First-principles data

the platinum molybdenum silicide PtMoSi in P-62m (at 3 GPa) was studied in r2SCAN meta-GGA, where its density of states within about 0.2 eV of the Fermi level equals 0.545 states/eV per atom.

TaNbMo2Al12 intermetallic in Pmmm (-1.2% uniaxial strain along [100]) was studied in r2SCAN meta-GGA, where its calculated band gap equals 0.00 eV.

An isolated sheet of Bi4S3Te3 (+1% uniaxial strain in its plane, at right angles to a shortest lattice vector) was studied in DFT-LDA (remark: doubtful), where its ionization potential equals 5.55 eV.

CPbSiTe in R3m was studied in rVV10, where its lattice constant a equals 3.894 Å, its lattice constant c equals 25.00 Å, its density equals 5.690 g/cm³ and its mean distance to the nearest neighbour equals 2.163 Å.

Within HSEsol, In6N8SiZn in P3m1 is found to have a calculated band gap of 0.81 eV.

the iron cobalt boride Fe3CoB4 in Pm was studied in DFT (PBE), where its density of states within about 0.2 eV of the Fermi level equals 0.695 states/eV per atom, its spin polarisation near the Fermi level equals -71.69 % and its largest spin moment on one atom equals 1.295 μB.

GeSi5 in Pm (+1.2% shear strain between [010] and [001]) was studied in DFT (PBEsol), where its calculated smallest direct gap equals 0.495 eV.

Within rSCAN, ReSe3TeW in P3m1 is found to have a density of states within about 0.2 eV of the Fermi level of 0.341 states/eV per atom, a spin polarisation near the Fermi level of 76.25 % and a largest spin moment on one atom of 0.810 μB.

Within HSE06@PBE, the gallium aluminum phosphide GaAl2P3 in P3m1 is found to have a calculated band gap of 2.26 eV.

Within GLLB-SC, Tl3SbTe3 in R3m is found to have a calculated smallest direct gap of 1.432 eV.

Within DFT (PBE), the magnesium zinc oxide MgZn3O4 in P3m1 is found to have a volume of 12.3 Å³/atom.

the molybdenum cobalt platinum silicide Mo3CoPt2Si3 in P3m1 was studied in DFT (PBE), where its volume equals 16.1 Å³/atom.

InGaNSb in P3m1 was studied in LAK (remark: doubtful), where its mean Fermi velocity equals 4.578 10⁵ m/s.

Within DFT (PBE), an isolated sheet of GeS (-1.2% biaxial strain in its plane) (remark: doubtful: it relaxed to a cell whose proportions differ from the given one's by over 8%) is found to have an electron effective mass of 0.26 m_e.

Within DFT (PBEsol), the vanadium niobium oxide VNbO4 in Cmmm (+1.2% biaxial strain in the (001) plane) is found to have a density of states within about 0.2 eV of the Fermi level of 0.530 states/eV per atom, a spin polarisation near the Fermi level of 80.27 %, a largest spin moment on one atom of 1.455 μB, an energy relative to the unstrained cell of 3.262 meV/atom and a mean in-plane stress, positive in tension of 4.430 GPa.

the lanthanum tantalum oxide LaTaO4 in P-4m2 was studied in MACE-MPA-0+D3(BJ) (machine-learned potential) (remark: without LO-TO splitting), where its highest zone-center phonon equals 668 cm-1. Experiment gives LaTaO4 (P21/c) a highest zone-centre phonon of 832 cm⁻¹ (polycrystal, 97.5% dense, infrared reflectivity fit).